Simulation summary

According to r²SCAN, CaAl2Si2O8 (P-3) has a formation energy of -3.29 eV/atom. In the lab, CaAl2Si2O8 (anorthite, P-1) shows a formation enthalpy of -4234 kJ/mol (298.15 K). At the BEEF-vdW level, BaLa2Fe (R3m) shows a volume of 36.6 Å³/atom. According to r²SCAN, B19 IrW (biaxial ε∥ = -1.5%, (100) plane) has a density of states within about 0.2 eV of the Fermi level of 0.569 states/eV per atom, a mean Fermi velocity of 6.266 10⁵ m/s, an energy relative to the unstrained cell of 15.52 meV/atom and a mean in-plane stress, positive in tension of -11.78 GPa. According to r²SCAN, Ga2CuAuTe2Se2 (#5) has a formation energy of -0.36 eV/atom. At the SevenNet-0 (machine-learned potential) level, PbBr2 (P42/mnm) shows a volume of 40.1 Å³/atom. Experimentally, PbBr2 (Pnma) has a volume of 30.32 Å³/atom (diffraction). At the GGA-PBEsol level, Ti3C2N (#164) (+2.4% axial strain in the [1-100] direction) shows a volume of 9.8 Å³/atom. According to DD-RSH-CAM, SrSiF6 (#148) has a calculated band gap of 14.93 eV. At the LDA level, Sn3Zr2S7Se3 (#156) (remark: doubtful: it includes the strain energy of another functional's geometry) shows a formation energy of -0.87 eV/atom.